Simulation summary

## fluorite europium(II) fluoride
HSEsol results
calculated minimum vertical gap between the valence and conduction bands: 2.49 eV

## KAg2SbS4 (I-42m)
r2SCAN+rVV10 results
calculated minimum vertical gap between the valence and conduction bands: 1.34 eV

## NbBr5 (P-1), on the r2SCAN+rVV10 structure
DD-r2SCANH with spin-orbit coupling results
calculated minimum vertical gap between the valence and conduction bands: 2.97 eV

## AgInTe2 (I-42d)
HSEsol results
calculated minimum vertical gap between the valence and conduction bands: 0.96 eV
measured: smallest direct gap = 1.12 eV (300 K, absorption)

## Ag3CuS2 (I41/amd), on the r2SCAN structure
G0W0@r2SCAN, plus r2SCAN's shift by spin-orbit coupling results
calculated minimum vertical gap between the valence and conduction bands: 0.91 eV
measured: band gap = 1.05 eV (tetragonal, 298 K, direct, approximate value)

## SrCrO4 (P21/c)
B3LYP results
calculated minimum vertical gap between the valence and conduction bands: 4.67 eV

## chalcopyrite silver gallium telluride
r2SCAN0 results
calculated minimum vertical gap between the valence and conduction bands: 2.14 eV
measured: band gap = 1.32 eV (chalcopyrite, direct)

## zircon dysprosium vanadate, on the r2SCAN structure
HSE06 results
remark: 4f levels left out
calculated minimum vertical gap between the valence and conduction bands: 4.49 eV
measured: band gap = 3.65 eV (powder, diffuse reflectance)

## pyrochlore Sn2Ta2O7, on the r2SCAN structure
HISS results
calculated minimum vertical gap between the valence and conduction bands: 2.80 eV

## magnesiochromite (magnesium chromite)
r2SCANh results
calculated minimum vertical gap between the valence and conduction bands: 4.20 eV
measured: MgCr2O4 (Fd-3m): optical gap = 1.95 eV (nanostructure, diffuse reflectance)

## orthorhombic gadolinium orthoferrite
r2SCAN+D4 results
calculated minimum vertical gap between the valence and conduction bands: 1.66 eV
measured: band gap = 2.21 eV (powder, UV-vis absorption)

## SrIn2O4 (strontium indate) (Pnma)
LAK results
calculated minimum vertical gap between the valence and conduction bands: 2.74 eV
measured: band gap = 3.6 eV (tunnel structure)

## hexagonal lanthanum oxysulfide (P-3m1)
PBE0 results
calculated minimum vertical gap between the valence and conduction bands: 5.12 eV

## YCd4O(BO3)3 (Cm), on the r2SCAN structure
HSE06 with spin-orbit coupling results
calculated minimum vertical gap between the valence and conduction bands: 3.90 eV

## chalcopyrite ZnSnAs2 (I-42d)
HSE06 results
calculated minimum vertical gap between the valence and conduction bands: 0.67 eV
measured: band gap = 0.7 eV

## tetragonal bismuth oxychloride, on the r2SCAN+rVV10 structure
mTASK results
calculated minimum vertical gap between the valence and conduction bands: 4.46 eV
measured: smallest direct gap = 3.5 eV (298 K, optical absorption)